crystal & space group & system & method & remark & result & experiment \\
\hline
AlB5N6 & No. 189 & - & rev-vdW-DF2 & - & calculated band gap 3.79 eV & - \\
HgCaOS & No. 186 & -0.8% biaxial strain in the (0001) plane & SevenNet-0 (machine-learned potential) & - & average volume per atom 20.3 A^3/atom & - \\
ScNbGe4 & I422 & - & LDA+SOC & - & average DOS within approximately ±0.2 eV of the Fermi level 0.396 states/eV per atom & - \\
Be2Na2O3 & No. 14 & +3.38% shear strain between [001] and [010] & DFT (r2SCAN) & - & lowest optical-branch frequency at the BZ center (negative for an imaginary mode) 97.79 cm^-1 & - \\
t-ZrO2 & - & +0.5% uniaxial strain along [001] & PW91 & - & calculated direct gap Eg,dir 3.992 eV & ZrO2 (tetragonal, P42/nmc): smallest direct gap 5.87 eV (film, nanostructure, 5 nm layers in Al2O3 nanolaminate, Al2O3 absorption subtracted, optical transmission and reflection) \\
CdZn4O5 & Cm & - & MACE-MPA-0 (machine-learned potential) & without LO-TO splitting & highest Γ-point phonon frequency 511 cm^-1 & - \\
fcc Ru & - & - & BLYP & - & stiffness matrix element C44 199.1 GPa; isotropic Poisson ratio (VRH) 0.257; vL (polycrystal) 6.370 km/s; aggregate shear-wave velocity VS 3.644 km/s; θD^el 493.8 K & Ru (P63/mmc): longitudinal speed of sound 6530 m/s; Ru (hcp, P63/mmc): Poisson's ratio 0.25, transverse speed of sound 3740 m/s; Ru (hexagonal, P63/mmc): Debye temperature 600 K (approximate) \\
Sn3MoS8 & No. 166 & - & r²SCAN+rVV10 & - & magnetic moment 0.17 μB/atom & - \\
hexagonal GaN & - & +0.8% biaxial strain in the (10-10) plane & GFN1-xTB (tight binding) & - & average volume per atom 13.1 A^3/atom & unstrained GaN (P63mc): volume 11.52 Å³/atom (diffraction) \\
Ti3HfSi4 & No. 6 & +1.2% biaxial strain in the (001) plane & DFT (PBE) & - & cell length a 5.139 angstrom; unit cell dimension b 3.724 angstrom; c 6.577 angstrom; ρ_calc 5.731 g/cm³; nearest-neighbor distance averaged over all atoms 2.529 angstrom; minimum first-shell distance around Si 2.432 angstrom & - \\
BSbO4 & I-4 & - & GW (G₀W₀@PBE) & - & calculated band gap 4.93 eV & - \\
GeH2 & No. 96 & +3.38% shear strain between [100] and [001] & HSE06@PBE & - & calculated direct gap Eg,dir 1.986 eV & - \\
spinel TiCrCuS4 & No. 74 & -0.5% biaxial strain in the (100) plane & DFT (r2SCAN) & - & magnetic moment 0.43 μB/atom & - \\
B2 RuV & No. 221 & - & DFT (PBEsol) & - & cell length a 2.970 angstrom; ρ_calc 9.640 g/cm³; nearest-neighbor distance averaged over all atoms 2.572 angstrom & a = 3.003 Å (polycrystal, X-ray diffraction) \\
Hg2SSe & P3m1 & +2.4% biaxial strain in the (0001) plane & DFT (PBEsol) & - & strain perpendicular to the (0001) plane -2.143 % & - \\
HgPb2S2Te & No. 156 & - & PBE+D3(BJ) & - & Voigt–Reuss–Hill shear modulus 7.11 GPa; Young's modulus E in the Hill approximation 19.61 GPa; stiffness matrix element C11 63.64 GPa; stiffness matrix element C12 51.24 GPa; stiffness matrix element C13 7.17 GPa; stiffness matrix element C33 27.74 GPa & - \\
CO2 & No. 136 & at 4 GPa & DFT (PBE) & doubtful: it includes the strain energy of another functional's geometry & relative enthalpy ΔH vs. the P41212 polymorph 998.4 meV per atom & - \\
Ru3PtGe2Si2 & No. 38 & - & DFT (PBEsol) & doubtful: it includes the strain energy of another functional's geometry & formation energy from the elements -0.34 eV atom⁻¹ & - \\
Ca2ZrTiO6 & I4/m & - & PBEsol0 & - & calculated direct gap Eg,dir 5.139 eV & - \\
SnSi4C5 & R3m & - & DFT (PBEsol) & - & calculated direct gap Eg,dir 2.373 eV & - \\
NbTaLi2O6 & No. 5 & -0.5% uniaxial strain along [010] & DFT (PBE) & - & calculated direct gap Eg,dir 3.921 eV & - \\
InVCSn & No. 156 & - & PET-OMat-S (machine-learned potential) & without LO-TO splitting & highest Γ-point phonon frequency 806 cm^-1 & - \\
C & No. 227 & +1.8% shear strain between [110] and [001] & PBE+D3(BJ) & - & calculated band gap 4.19 eV & unstrained C (diamond, Fd-3m): band gap 5.45 eV \\
MnFeNi2 & Pmmm & +2% biaxial strain in the (100) plane & PET-OMat-S (machine-learned potential) & - & E(ε) − E(0) 7.758 meV per atom; mean in-plane stress σ∥ (positive = tensile) 5.281 GPa & - \\
VWSe4 & P-6m2 & - & DFT (r2SCAN) & - & magnetic moment 0.16 μB/atom & - \\
Ge3Si3N8 & No. 174 & +3% uniaxial strain along [0001] & DFT (PBEsol) & - & calculated band gap 2.89 eV & - \\
lonsdaleite Ge & - & -0.5% uniaxial strain along [11-20] & DFT (LDA) & without LO-TO splitting & highest Γ-point phonon frequency 298 cm^-1 & unstrained Ge (4-layer polytype, P63/mmc): highest zone-centre phonon 299 cm⁻¹ (powder, Raman) \\
Sn2FeMn5 & No. 38 & - & PET-OMat-S (machine-learned potential) & without LO-TO splitting & highest Γ-point phonon frequency 303 cm^-1 & - \\
NaCsI2 & No. 164 & - & GW (G₀W₀@PBE) & - & calculated band gap 5.38 eV & - \\
SnSSe & No. 8 & +2.4% biaxial strain in the (100) plane & HSE06@PBE & - & calculated direct gap Eg,dir 1.323 eV & - \\
PdCuNi2Co2 & No. 156 & +1% uniaxial strain along [0001] & MACE-MPA-0 (machine-learned potential) & - & E(ε) − E(0) 1.081 meV per atom; axial stress under uniaxial loading (tensile positive) 2.862 GPa & - \\
Mo4S6SeTe & No. 156 & - & hybrid DFT (HSE06) & - & calculated band gap 0.64 eV & - \\